DFT results

When scheelite-type MoSrO4 (I4_1/a, #88) is calculated with r2SCAN, the average volume per atom is 14.6 Å³ per atom. Experiment gives MoSrO4 (I41/a) a volume of 14.59 Å³/atom (diffraction). We ran G0W0 with spin-orbit coupling on Ag2HgSiSe3S (Cm) and found that its calculated band gap E_g is 1.28 eV. We ran r2SCAN+U on Ti2Cr2LaCa3O12 (P1, #1) and found that its D_calc is 4.83 g cm⁻³ and its formation energy with respect to competing phases is 14 meV atom⁻¹. When MnSe2O6 (P2_1/c, #14) is calculated with HSE06 (remark: without scattering by spins), the a-axis lattice thermal conductivity at 300 K (BTE, HSE06) is 15.90 W m-1 K-1, the lattice contribution to the thermal conductivity along b at 300 K (Boltzmann transport, HSE06 hybrid functional) is 6.55 W m-1 K-1, the κ_L along c at 300 K (HSE06, phonon BTE) is 11.78 W m-1 K-1, the direction-averaged LTC in the isotopically pure limit at 300 K (phonon BTE at the HSE06 level) is 11.11 W m-1 K-1 and the HSE06 BTE lattice thermal conductivity κ_L in the best-conducting direction at 300 K is 15.93 W m-1 K-1. We ran r2SCAN+rVV10 on Sc7CoCl12 (R-3, #148) and found that its ΔE_f is -2.13 eV atom⁻¹. When N2O (Pnma, #62) is calculated with r2SCAN+rVV10, the D_calc is 1.68 g cm⁻³, the formation energy with respect to competing phases is 191 meV atom⁻¹ and the atomisation energy per atom is 4.08 eV atom⁻¹. Measurements on N2O (solid, Pa-3) find a density of 1.605 g/cm³ (78 K). We ran r2SCAN+rVV10 on SnBeCu2Te4 (I-4, #82) and found that its bulk modulus is 57 GPa. We ran r2SCAN+rVV10, without spin-orbit coupling, at 300 K on AgZnInSe3 (C2221) and found that its electron density-of-states effective mass is 0.09 mₑ and its DOS effective mass m_d* for holes is 0.80 mₑ. We ran HSE06 on Zn2La2O5 (Pnma, #62) and found that its calculated band gap E_g is 3.40 eV. We ran r2SCAN+rVV10 on InYTe3 (Ama2, #40) and found that its splitting between the lowest and next conduction bands at the conduction band minimum is 0.49 eV, its minimum energy spacing between the highest and second-highest valence bands near the band edge is 0.10 eV, its m_h* along the lightest direction is 0.20 mₑ, its highest hole effective mass in any crystal direction is 1.36 mₑ, its absolute VBM offset between spin channels is 0.00 eV and its energy separation to the next band at the valence band maximum is 0.18 eV. When SnZrSe4 (Imm2, #44) is calculated with r2SCAN+rVV10, the shear elastic modulus is 15 GPa and the Young's modulus is 38 GPa. We ran r2SCAN on the monoclinic wolframite NbScO4 (111) surface and found that its surface energy is 1.27 J/m2.